First-principles data

compound  space group  system  measured  theory  remark  result
InGaAl2N4  Amm2  O substituting for N (next to 2 Al and 2 Ga), 1 in 32  -  TM  -  calculated largest Eg near the Fermi energy 1.506 eV; calculated E_LUMO − E_HOMO 0.000 eV
Li2MgBr4  Cmmm  I substituting for Br (5-fold site), 3.12% I  -  DD-r2SCANH  -  calculated largest Eg near the Fermi energy 7.160 eV; calculated E_LUMO − E_HOMO 7.160 eV
SnSrO3  R-3c, No. 167  point defect Ag_Sr, dopant: Ag, 25%  undoped SnSrO3 (Pnma): band gap 4.1 eV  r2SCAN  doubtful: the cells may differ in a second way, such as a distortion that only some of them made, so their differences needn't come from the stated change  calculated largest Eg near the Fermi energy 1.273 eV; calculated E_LUMO − E_HOMO 0.669 eV
CaBiO3  R3  -  -  HSE06  -  calculated largest Eg near the Fermi energy 3.251 eV; calculated E_LUMO − E_HOMO 3.251 eV
SnRb2As2  Ibam, No. 72  -  -  DD-RSH-CAM  -  calculated largest Eg near the Fermi energy 1.846 eV; calculated E_LUMO − E_HOMO 1.846 eV
chalcopyrite-type SnZnSb2  -  point defect Mn_Sn, dopant: Mn, 10%  undoped SnZnSb2 (I-42d): band gap 0.4 eV  HSE06  -  calculated largest Eg near the Fermi energy 0.279 eV; total spin magnetic moment of the cell 3 μ_B; largest local magnetic moment (spin contribution) 4.280 μ_B
W2Ba3O9  R-3c, No. 167  point defect Ir_W, sublattice concentration 1/4  -  mBJ  doubtful  calculated largest Eg near the Fermi energy 1.899 eV
YCuO3  Pnma  -  -  HSE06  -  calculated largest Eg near the Fermi energy 1.644 eV; calculated E_LUMO − E_HOMO 1.644 eV